WTiO4 (Imm2) by r2SCAN -> DOS within ~0.2 eV of EF 0.282 states/eV per atom
silicon disulfide (P4₂/nmc, tetragonal), isolated sheet, 1-layer by rSCAN -> harmonic mean of the directional hole effective masses 0.623 m0
AuIn₄ (C2/m, monoclinic) by SevenNet-0 (machine-learned potential) -> formation energy from the elements -0.1 eV/atom
MoAl12 (Im-3) by PBE -> DOS within ~0.4 eV of EF 0.319 states/eV per atom
ScSbGe₂Se₅ (P3m1, trigonal) by LDA -> harmonic mean of the directional hole effective masses 0.620 m0, Voigt–Reuss–Hill shear modulus 33.57 GPa, Young's modulus (Voigt–Reuss–Hill average) 83.23 GPa, highest zone-center phonon frequency of the computed cell 271.7 cm^-1, Hill-averaged Poisson ratio 0.240
CoNiCu (I4mm, tetragonal), neutral Ni antisite on the Co site (Ni(Co)), 27-atom cell, μi = μi(pure element) by SCAN (remark: doubtful: it includes the strain energy of another functional's geometry) -> formation enthalpy 0.0 eV
iron monosilicide(101̄0) (P6₃/mmc, hexagonal), 7.2 Å thick film by PBEsol -> workfunction 4.7 eV
WMo(010) (Cmmm, orthorhombic), 13.5 Å thick film by PBE (remark: doubtful) -> DOS within ~0.2 eV of EF 0.711 states/eV per atom
boron nitride (P6̄m2, hexagonal), isolated sheet, 4-layer by HSE06@PBE -> calculated band gap 5.7 eV; vs lab value: BN (P-6m2): optical gap = 5.83 eV (film, 1 layer, UV-vis absorption)
orthorhombic CaZrO3 (Pnma), (100) surface, 11.6 Å film by PBE -> calculated lowest direct bandgap 3.981 eV
VGaO3 (R-3) by vdW-DF2 (remark: doubtful: it includes the strain energy of another functional's geometry) -> formation energy from the elements -2.1 eV/atom
ThNiIn (P31m, trigonal), substitutional Al impurity at the In site (Al(In)), 1-in-9 replacement by PBEsol -> ΔE_sub -0.3 eV
CoGa₃(100) (P4₂/mnm, tetragonal), 6.3 Å thick film by MACE-MPA-0 (machine-learned potential) -> surface energy per unit area 1.4 J/m2
WMoN2 (Pmm2), Bi substituting for W, 1 in 8 by PBEsol -> ΔE_sub 4.0 eV
2H-gallium antimonide(112̄0), 6.5 Å thick film by PBE (remark: doubtful: it includes the strain energy of another functional's geometry) -> surface energy per unit area 0.4 J/m2
Ga₃AlN₄ (Cm, monoclinic), neutral H at an interstitial site (Hᵢ), supercell of 32 atoms by PBEsol -> calculated widest gap in the density of states around EF 2.246 eV, calculated energy separation between the highest filled and lowest empty states 0.000 eV; vs lab value: Al0.25Ga0.75N (alloy): optical gap = 4.2 eV (film, nanostructure, 10 K, approximate absorption edge, waveguide layer in GaN quantum dot heterostructure, photoluminescence excitation)
Ni3Sn4 (C2/m), (001) surface, 10.0 Å film by PBE -> workfunction 4.4 eV
InAl₂P₃ (P3m1, trigonal) by LDA -> V/N 21 A^3/atom
RuNi (R-3m), (10-10) surface, 6.1 Å film by PBEsol -> DOS within ~0.2 eV of EF 1.845 states/eV per atom
ScHfZr₂N (Cmc2₁, orthorhombic) by PBE -> V/N 19 A^3/atom
TiTa2W3 (P2/m), (100) surface, 11.2 Å film by PBE -> workfunction 3.8 eV
Zr₃TiO₈ (I4̄2m, tetragonal) by PBE (remark: doubtful: it includes the strain energy of another functional's geometry) -> mixing enthalpy with respect to P42/nmc ZrO₂ and P42/nmc TiO₂ -30.35 meV/atom
CaH₄CdO₄, neutral H monovacancy (V(H)) (site 2 of 2) in a sheet, supercell of 20 atoms by PBE (remark: doubtful) -> electron affinity χ 4.0 eV
In₄GaSb₅(112̄0) (R3m, rhombohedral), 7.0 Å thick film by r2SCAN -> electron affinity χ 4.3 eV